SnGeSi2O8 (Imm2, No. 44), uniaxially strained by +0.5% along [010]; r²SCAN; longest distance from Ge to its first shell of neighbours: 1.927 Å; mean transverse strain: -0.046 %
CaC6 (Pm-3m, No. 221); DFT-LDA; density of states within about 0.2 eV of the Fermi level: 0.526 states/eV per atom
hexagonal WO3 (P6/mmm); GGA-PBEsol; volume: 14.9 Å³ per atom [observed: volume = 14.99 Å³/atom (diffraction)]
VZr2CN2 (I4mm); MACE-MPA-0 (machine-learned potential); volume: 11.6 Å³ per atom
pyrite-type CdS2 (Pa-3, No. 205); GGA-PBEsol; static permittivity: 14.3
TiHfO4 (R-3m, No. 166); SevenNet-l3i5 (machine-learned potential); volume: 10.1 Å³ per atom
CrVSe2Te2 (P-6m2), -3% biaxial strain in the (0001) plane; rev-vdW-DF2; volume: 20.9 Å³ per atom
WSnNa2O6 (R-3, No. 148); GGA-PBEsol; volume: 11.8 Å³ per atom
PtLa2GeO6 (R-3, No. 148), cell parameters taken from La2PtSiO6; r2SCAN+rVV10; density of states within about 0.2 eV of the Fermi level: 0.423 states/eV per atom
In3P2As (Imm2), +3% uniaxial strain along [100]; DFT-LDA (remark: doubtful: the gap is so narrow that the bands may be crossed or inverted); theoretical smallest direct gap: 0.055 eV
AuSbAsBr (R3m, No. 160); PBE+D3; theoretical band gap: 0.45 eV
LiCa2LaTi4O12 (I4/mmm), at 16 GPa; DFT-LDA; change in volume: -6.540 %
AlB3P4 (P-43m), +4.5% uniaxial strain along [111]; GW (G0W0@PBE); theoretical band gap: 1.27 eV
Bi4SeS (P-3m1, No. 164); MACE-MPA-0 (machine-learned potential) (remark: doubtful: it includes the strain energy of another functional's geometry); energy of formation: -0.18 eV per atom
VTaTi2Si4 (Pmmm, No. 47), uniaxially strained by -1.5% along [010]; MS2; density of states within about 0.2 eV of the Fermi level: 0.515 states/eV per atom
Ga (I-43d); PET-OMat-S (machine-learned potential); volume: 19.0 Å³ per atom [observed: Ga (Cmcm): volume = 18.68 Å³/atom (257 K, diffraction)]
Ge2HfTiO6 (Fm-3m); SevenNet-0 (machine-learned potential); lowest optical phonon at the zone centre (negative if imaginary): -296.4 cm⁻¹
Tl3Gd4Ho (I4/mcm, No. 140); PBE+U; energy of formation: -0.28 eV per atom
WTa2ZrC4 (Cmmm, No. 65); GGA-PBEsol; density of states within about 0.2 eV of the Fermi level: 0.306 states/eV per atom
AlV4Se8 (F-43m, No. 216), cell parameters taken from V4AlS8; GGA-PBE; density of states within about 0.4 eV of the Fermi level: 0.418 states/eV per atom; largest spin moment on one atom: 1.173 μB
Al3Ga2YN6 (Cm, No. 8); MACE-MPA-0 (machine-learned potential); shear modulus (Hill average): 83.78 GPa; Young's modulus (Hill average): 213.3 GPa
β-Si3N4, ε_biax = -2.25% in the (10-10) plane, all other strains zero; GGA-PBEsol; hole mass (harmonic mean over directions): 1.019 m_e; energy relative to the unstrained cell: 20.51 meV/atom; mean in-plane stress, positive in tension: -14.30 GPa
LaHF (F-43m, No. 216), at 12 GPa; DFT-LDA; theoretical band gap: 0.00 eV
NiWO4 (P2/c), +0.75% biaxial strain in the (001) plane; GGA-PBE; volume: 11.0 Å³ per atom [observed: unstrained NiWO4 (P2/c): volume = 10.65 Å³/atom (diffraction)]
Hf2Zr2WC5 (R-3m), +1% biaxial strain in the (0001) plane; LAK; density of states within about 0.2 eV of the Fermi level: 0.195 states/eV per atom
LuKS2 (R-3m, No. 166); LDA (VWN)+SOC; hole mass (harmonic mean over directions): 0.479 m_e
HfSiC2 (P6_3mc, No. 186); LDA (VWN); theoretical smallest direct gap: 0.987 eV
CoSb6Se2 (P-62m, No. 189), cell parameters taken from CoSb6Te2; DFT-LDA; theoretical band gap: 0.00 eV
HfTi2CN2 (P3m1, No. 156); GGA-PBE; energy of formation: -1.42 eV per atom
PdCo3 (P-6m2, No. 187); SevenNet-0 (machine-learned potential); elastic constant C44: 43.20 GPa; Poisson's ratio (Hill average): 0.349; longitudinal speed of sound in a polycrystal: 5.152 km/s; transverse speed of sound in a polycrystal: 2.484 km/s; elastic Debye temperature: 359.9 K
Sn3CdO4, 2D form; SevenNet-0 (machine-learned potential); energy of formation: -1.19 eV per atom
Ti2ScRbO6 (I-42m, No. 121), at 2.5 GPa; GGA-PBEsol; hole mass (harmonic mean over directions): 1.060 m_e